DFT results

AuPd$_2$RhSc$_4$ (space group R$\bar{3}$m, No. 166), neutral Pd-on-Au antisite defect (PdAu), 32-atom host supercell / HSEsol / density of states within about 0.4 eV of the Fermi level: 0.483 states/eV per atom
Cs3PdH5 (space group P4/mbm), neutral Cs vacancy (10-fold site), 36-atom cell / r2SCAN50 (remark: doubtful) / net spin moment of the cell: 1 μB
GaInSTe (space group R3m, No. 160), free-standing 2D crystal, layer count 3 / rVV10 / cleavage energy: 0.38 J/m²
Hg$_2$Ba$_4$AsP$_3$ (space group Cm, No. 8) / M06-SX (remark: doubtful: it includes the strain energy of another functional's geometry) / energy of mixing from Ba2HgAs2 and Ba2HgP2 in the Cmc21 structure: -1.054 meV/atom
Al$_3$NiPtRh (space group P4mm, No. 99) / PBEsol / density of states within about 0.4 eV of the Fermi level: 0.393 states/eV per atom
NaGeP (space group P6$_3$mc, No. 186), neutral H interstitial (H$_\text{i}$), 24-atom cell, μ$_i$ = μ$_i$(pure element) / PBEsol / formation energy: 0.70 eV
GaHf$_3$C (space group Cmcm, No. 63), substitutional Mn on the Hf site (MnHf) (14-fold site), 8.33% Mn substitution / r²SCAN (remark: doubtful: the run may have ended in a false, metastable or unconverged electronic or spin state) / density of states within about 0.4 eV of the Fermi level: 0.613 states/eV per atom / net spin moment of the cell: 0.025 μB / largest spin moment on one atom: 0.003 μB
CuSiO3 (space group Pmma), P substituting for Si, 25% P / HSE12s (remark: not the ground state; doubtful) / theoretical widest gap near the Fermi level: 3.594 eV [experiment: undoped CuSiO3 (dehydrated dioptase, R-3): band gap 3.52 eV (powder, 300 K, UV-VIS reflectance)]
PtMgLiSb (1 1 0) surface (space group F$\bar{4}$3m, No. 216), 6.9 Å thin film / HSE06 / density of states within about 0.2 eV of the Fermi level: 0.214 states/eV per atom
Ga2PbBr6 (space group R3) / rSCAN (remark: doubtful: it includes the strain energy of another functional's geometry) / formation energy: -1.07 eV per atom
TaVO5 (space group Pnma), As substituting for O (site 1 of 4), 1 in 20 / r2SCAN+D3(BJ) (remark: doubtful) / net spin moment of the cell: 0.500 μB / largest spin moment on one atom: 0.232 μB
Zn$_2$CdSe$_3$ (space group P31m, No. 157) / Stillinger-Weber (force field) / volume: 24.3 Å³ per atom
InTi$_4$GeN$_2$ (space group P$\bar{6}$m2, No. 187), substitutional S on the N site (SN), sublattice concentration 1/8 / optB88-vdW / density of states within about 0.4 eV of the Fermi level: 0.625 states/eV per atom
tetragonal lead titanate / HSE06 / theoretical widest gap near the Fermi level: 3.003 eV / theoretical gap between filled and empty levels: 3.003 eV
Pd$_2$PtHfTe$_8$ (space group P3m1, No. 156), neutral native Pd interstitial (Pd$_\text{i}$), 36-atom host supercell / r2SCAN-L / density of states within about 0.4 eV of the Fermi level: 0.429 states/eV per atom
NiCo (space group P$\bar{3}$m1, No. 164) / HSE06 / density of states within about 0.2 eV of the Fermi level: 0.397 states/eV per atom / spin polarisation near the Fermi level: -50.93 % / largest spin moment on one atom: 2.014 μB [experiment: NiCo (alloy, Fm-3m): ordered moment 1.8 μB (for Co, neutron diffuse scattering)]
pyrite-type platinum pernitride, substitutional Y on the Pt site (YPt), sublattice concentration 1/8 / r²SCAN / lattice constant a: 4.917 Å / mean distance from the doped site to its 6 nearest neighbours: 2.280 Å / change in volume per atom: 5.630 %
Ag$_6$Au$_7$ (space group R$\bar{3}$m, No. 166) / PBEsol / lowest optical phonon at the zone centre (negative if imaginary): 11.68 cm⁻¹
AlGaS$_2$Se (space group Cmc2$_1$, No. 36) / HSE06+D3 / volume: 21.2 Å³ per atom
NiAs-type SnPt, substitutional Zn on the Sn site (ZnSn), sublattice concentration 1/24 / r2SCAN+SOC (remark: doubtful: it includes the strain energy of another functional's geometry) / substitution energy: 0.44 eV
MoW$_2$ (space group I4/mmm, No. 139) / HSE03 / density of states within about 0.2 eV of the Fermi level: 0.402 states/eV per atom / mean Fermi velocity: 8.035 10⁵ m/s
AlLuMgO$_4$ (11$\bar{2}$0) surface (space group R3m, No. 160), 5.0 Å thin film / r2SCAN+D3(BJ) / ionization potential: 5.42 eV
Co$_2$BaN$_2$ (space group I4/mcm, No. 140) / PET-OMat-S (machine-learned potential) / volume: 16.8 Å³ per atom
AgRhBa$_2$N (space group P4/mmm, No. 123), substitutional Mn on the Ag site (MnAg), sublattice concentration 1/6 / PBEsol / substitution energy: 2.47 eV